First-principles data

- Ca₂Ir₅B₄ in Fmmm, Ni dopant on an Ir site (NiIr) (site 3 of 3), 1 in every 15 substituted: r²SCAN substitution energy 0.7 eV
- V₄Ru₄Ni₅ in I4/m: PBEsol (remark: without LO-TO splitting) top optical phonon 283 cm-1
- Co₂NiAg in I4/mmm, (100) surface plane, 3.6 Å thin film: r²SCAN density of states within about 0.2 eV of the Fermi level 0.637 states/eV per atom, spin polarisation near the Fermi level -42.52 %, largest spin moment on one atom 2.122 μB
- TlFeS₂ in C2/m: PBEsol+DMFT (remark: not the ground state) largest lasting moment of a d shell in the paramagnet 0.697 μB, largest instantaneous moment of a d shell 1.950 μB, mass enhancement of the quasiparticles 1.655
- beta-CuCNS in P6₃mc, Se dopant on a N site (SeN), 1 in every 8 substituted: r²SCAN lattice constant a 3.794 Å, lattice constant c 11.11 Å, mean distance from the doped site to its nearest neighbour 1.706 Å, change in volume per atom 2.168 %
- TiBr₂I in Amm2, neutral O interstitial (Oᵢ), calculated in a cell of 32 atoms: rVV10 (remark: doubtful: the average over energy may be far from the value at the Fermi level itself, and can even change the other way) density of states within about 0.4 eV of the Fermi level 0.805 states/eV per atom
- AuIn, (001)-oriented film, ~13 Å thick, outermost In replaced by Ag: PBEsol computed band gap 0.0 eV
- Sr5Pd2Sn in Fmmm: HSE06 density of states within about 0.4 eV of the Fermi level 0.490 states/eV per atom
- La3Pd2Ni7 in C2/m, Co substituting for Pd, 1 in 6: r²SCAN lattice constant a 8.822 Å, lattice constant b 5.092 Å, lattice constant c 8.965 Å, mean distance from the doped site to its 12 nearest neighbours 2.746 Å, change in volume per atom -0.500 %
- MgCd₂O₃ in Cc, (010) surface plane, 15.6 Å thin film: HSE06 ionization energy 6.4 eV
- TaV₄Ni in Cmmm: PET-OMat-S (machine-learned potential) (remark: doubtful: the cell and its end members may not have kept one structure) energy of mixing from V5Ni and Ta5Ni in the Cmmm structure 12.28 meV/atom
- ScCu₉Al₂ in C2/m, neutral Al vacancy (VAl), calculated in a cell of 36 atoms: HSE06 density of states within about 0.4 eV of the Fermi level 0.355 states/eV per atom
- InTeS₂ in R3̄m, (112̄0) surface plane, 13.2 Å thin film: TM density of states within about 0.2 eV of the Fermi level 0.264 states/eV per atom
- KGaSb₄ in Pnma, neutral K vacancy (VK), relative to the pure elements, supercell of 48 atoms: r2SCAN+D3(BJ)-ATM defect formation energy 2.4 eV
- Mg₃Y₃Rh₂Zn in P31m, Hf dopant on an Y site (HfY), 1 in every 9 substituted: r²SCAN lattice constant a 7.389 Å, lattice constant c 3.982 Å, mean distance from the doped site to its 11 nearest neighbours 3.060 Å, change in volume per atom -1.446 %
- Ru₂Ir₂CuAl₃ in R3̄m, (112̄0) surface plane, 10.5 Å thin film: r²SCAN surface energy 2.4 J/m2
- MoCr₃Rh₄ in I4/mmm, (100) surface plane, 9.3 Å thin film: PBEsol (remark: not the ground state; doubtful) work function 4.7 eV
- PuRu in Pm3̄m, (110) surface plane, 4.7 Å thin film: WC (remark: doubtful) density of states within about 0.2 eV of the Fermi level 2.803 states/eV per atom, spin polarisation near the Fermi level 71.05 %, largest spin moment on one atom 4.549 μB
- ScAs in P63/mmc: r²SCAN lattice constant a 3.865 Å, lattice constant c 12.93 Å
- Hf3N4 in C2/m: r²SCAN volume 13 Å³/atom; vs measured: Hf3N4 (I-43d): volume 10.75 Å³/atom (diffraction)
- SnSb₂Te₄ in R3̄m, Co dopant on a Sn site (CoSn), 1 in every 4 substituted: rVV10 (remark: doubtful: the moment doesn't fit the electron count, so bands are partly filled on this k-mesh) net spin moment of the cell 2.476 μB, largest spin moment on one atom 1.832 μB
- Y₂Rh₃Au in R3̄m, Pd dopant on an Au site (PdAu), 1 in every 4 substituted: LDA (remark: doubtful: it includes the strain energy of another functional's geometry) substitution energy -0.3 eV
- Zr₃IrN in Cmcm, neutral Zr vacancy (VZr) (15-fold site), calculated in a cell of 30 atoms: HSE06 density of states within about 0.4 eV of the Fermi level 0.456 states/eV per atom
- MgRuCoGe in F-43m, (110) surface, 6.3 Å film: HSE06 spin polarisation near the Fermi level -0.75 %, largest spin moment on one atom 1.814 μB